DFT results

Crystal  Symmetry  System  Method  Calculated E_g (direct) [eV]  expt.
SnMgPAs  I2₁2₁2₁, #24  -  HSEsol  1.584  -
InAgSTe  Cc, #9  -  hybrid DFT (HSE06)  1.155  -
PtHf₃S₃Se₅  P3m1, #156  (0001) biaxial strain, ε = +1%  rVV10  0.898  -
ZnGaScO₄  R3m, #160  -  LDA (VWN)  2.402  -
Fr2RbH3  I4/mmm  -3% biaxial strain in the (100) plane, other dimensions held  hybrid DFT (HSE06)  2.994  -
tetragonal TiPbO₃  P4mm, #99  (110) biaxial strain, ε = +1%  DFT (r2SCAN)  3.173  -
Bi₆Cd₄O₁₃  Amm2, #38  -  HISS  3.227  -
Lu2CN2O2  P63/mmc  -  hybrid DFT (HSE06)  5.183  -
La₄Ba₃O₉  R3, #146  -  LC-ωPBE  9.514  -
H₂As₂ZrO₆  P3̄m1, #164  -  r2SCANh  5.848  -
Al₂In₂P₃As  P4̄m2, #115  +3% [110] uniaxial strain  DFT-PBEsol  0.995  -
alpha-quartz SiO₂  -  (0001) biaxial strain, ε = +1%  hybrid DFT (HSE06)  8.060  unstrained SiO2 (P42/mnm): optical gap = 8.75 eV (single crystal, 290 K, optical absorption threshold)